CaY2Au3 (P4/mmm, no. 123) by r2SCAN+SOC → near-Fermi-level density of states (DOS, window half-width ≈ 0.2 eV) 0.559 states/eV per atom
ordered CuGa0.5Al0.5Te2 (I-42m, no. 121), neutral Al-site vacancy, simulation box of 32 atoms by hybrid DFT (HSE06) → calculated largest Eg near the Fermi energy 0.869 eV, calculated electronic gap between occupied and empty levels 0.000 eV; vs measured: CuGa0.5Al0.5Te2 (alloy, I-42d): band gap 1.45 eV (nanostructure)